First-principles data

r2SCAN+rVV10 run on Cu2GeTe3 (Imm2) finished: shear modulus G = 25 GPa, Young's modulus = 66 GPa
hybrid DFT (HSE06) run on As₂O₉Pb₂Ti (No. 14) finished: volume per atom = 14 A^3/atom
hybrid DFT (HSE06) run on GeO₄Zn₂ (No. 62) finished: κL along a at 300 K (HSE06, BTE) = 10.19 W/(m·K), κL along b at 300 K (BTE, HSE06) = 13.36 W/(m·K), lattice thermal conductivity along the c axis at 300 K (BTE, HSE06) = 14.59 W/(m·K), thermal-conductivity-weighted median phonon mean free path at 300 K from HSE06 BTE calculations = 108.3 nm, HSE06-BTE average κ_lat at 300 K with no isotope scattering = 13.08 W/(m·K), 4-phonon scattering normalised by total scattering for heat-transporting modes at 300 K (phonon Boltzmann equation, HSE06 hybrid DFT) = 8.7 %
r2SCAN+rVV10 run on Bi₃Ca₃Pt₂ (No. 63) finished: shear modulus G = 28 GPa, Young's modulus = 73 GPa
Boltzmann equation in r2SCAN run on B3 AlAs finished: ratio of coherence conductivity κc to total lattice thermal conductivity κL at 300 K (BTE with the r2SCAN functional) = 0.32 %, max/min LTC anisotropy at 300 K (DFT-r2SCAN + BTE) = 1.00, 300 K lattice thermal conductivity (LTC) in the lowest-κ direction from r2SCAN Boltzmann transport calculations = 101.92 W/(m·K), mean fractional phonon linewidth ⟨Γ/ω⟩ at T = 300 K from r²SCAN = 0.3 %, r²SCAN-calculated mean κph at 300 K = 101.92 W/(m·K); vs measured: thermal conductivity = 84 W/(m K) (sphalerite, 300 K)
DFT (r2SCAN) run on Heusler Cu₂InSm finished: volume per atom = 19 A^3/atom; vs measured: volume = 19.07 Å³/atom (diffraction)
r2SCAN+rVV10 run on Na₂O₄SnZn (No. 10) finished: calculated density = 5.41 g/cm^3, E_hull (compound itself excluded from the hull) = 27 meV per atom, E_coh = 4.23 eV per atom
DFT (r2SCAN) run on wurtz-stannite Ag₂GeHgS₄ (No. 31), carriers: holes, per-atom: 0.05 finished: r2SCAN Tc for p-type doping of 0.05 holes per atom = 0.1 K, r2SCAN-based critical temperature for superconductivity in anisotropic theory under p-type doping of 0.05 holes per atom = 0.2 K, e-ph coupling parameter for 0.05 doped holes per atom using the r²SCAN functional = 0.357, ω_log (r2SCAN, 0.05 holes/atom) = 7.7 meV
DFT (r2SCAN) run on CaCoN (No. 131), (100) slab finished: E_surf = 1.6 J m⁻²
DFT (r2SCAN) run on GaLaTe₂ (No. 166) finished: bulk modulus B0 = 30 GPa
r2SCAN, quasi-harmonic to first order run on As₂BaCa₂O₈ (No. 148) finished: αV/3 at 300 K (r2SCAN) = 14.9 10⁻⁶/K, mode-averaged Grüneisen parameter at 300 K calculated with the r²SCAN functional = 1.63, thermal pressure coefficient αK_T at 300 K calculated with r²SCAN = 3.79 MPa/K, αa (300 K, r2SCAN) = 10.9 10⁻⁶/K, αb (300 K, r2SCAN) = 10.9 10⁻⁶/K, r²SCAN linear thermal expansion coefficient αc at 300 K = 23.1 10⁻⁶/K
the Bethe-Salpeter equation for an X-ray absorption spectrum (on r2SCAN's bands) run on La2ZnPtO6 (P21/c) (remark: at one of O's 3 sites) finished: σ_abs at the first O K-edge XAS peak (BSE) = 1.65 Mb
DFT (r2SCAN) run on GeNd₅Se₄ (No. 87) finished: calculated density = 6.81 g/cm^3, E_hull (compound itself excluded from the hull) = -1 meV per atom, density of states at the Fermi level = 0.39 per eV per atom
r2SCAN+rVV10 run on Al₇Au₃Ho (No. 167), (101̄0) slab finished: E_surf = 1.6 J m⁻²
DFT (r2SCAN) run on sulvanite Cu₃NbSe₄ finished: calculated density = 5.49 g/cm^3, E_hull (compound itself excluded from the hull) = -95 meV per atom, E_coh = 4.14 eV per atom
DFT (r2SCAN) run on SiSrZn (No. 194) finished: theoretical band gap Eg = 0.0 eV
DFT (r2SCAN) run on In₃Li₆Tl (No. 11) finished: rms electron velocity at the Fermi level = 7.65 10⁵ m/s, plasma frequency along the a axis = 4.43 eV, ħω_p,b = 5.18 eV, ħω_p,c = 4.14 eV
r2SCAN+U with the gap of HSE06, with independent particles run on O₁₈SrV₁₃ (No. 1) finished: 193 nm k value of the film = 0.41, film RI at 193 nm = 2.22
r2SCAN+rVV10 run on Cs2BiHgBr6 (Fm-3m) finished: spin polarization P of the electric current (P < 0 for minority spin) = 0.00 %, rms electron velocity at the Fermi level = 6.59 10⁵ m/s, minimum plasma frequency over all directions = 2.49 eV, resistivity scaling figure of merit ρ0 × λ = 53.3 10⁻¹⁶ Ω m², ρλ along the best axis = 53.3 10⁻¹⁶ Ω m², resistivity times electron mean free path along the axis where the product is largest = 53.3 10⁻¹⁶ Ω m²
r2SCAN, from the optical spectrum run on Sc3AlSi2 (Cmcm) finished: Drude plasma energy ħω_p = 3.15 eV
DFT (r2SCAN) run on cubic HfO₂ (No. 225) finished: bulk modulus B0 = 271 GPa; vs measured: HfO2 (PbCl2 type, Pnma): bulk modulus = 340 GPa
DFT (r2SCAN) run on ilmenite-type CaO₃Sn finished: calculated density = 5.14 g/cm^3, E_hull (compound itself excluded from the hull) = 13 meV per atom, E_coh = 5.26 eV per atom; vs measured: CaO3Sn (perovskite type, Pnma): density = 5.572 g/cm³ (X-ray cell volume)
r2SCAN, from the optical spectrum run on PrSnZn (No. 194) finished: Drude plasma energy ħω_p = 2.12 eV
hybrid DFT (HSE06) run on ordered Mg₀.₂₅Hg₀.₂₅Zn₀.₅S (No. 82), temperature: 300 finished: largest principal value of the lattice thermal conductivity tensor at 300 K (HSE06, phonon BTE) = 4.51 W/(m·K), HSE06-BTE average κ_lat at 300 K with no isotope scattering = 4.39 W/(m·K), 4-phonon scattering normalised by total scattering for heat-transporting modes at 300 K (phonon Boltzmann equation, HSE06 hybrid DFT) = 20.0 %, thermal-conductivity-weighted median phonon mean free path at 300 K from HSE06 BTE calculations = 183.0 nm, κL along a at 300 K (HSE06, BTE) = 4.51 W/(m·K), κL along b at 300 K (BTE, HSE06) = 4.51 W/(m·K)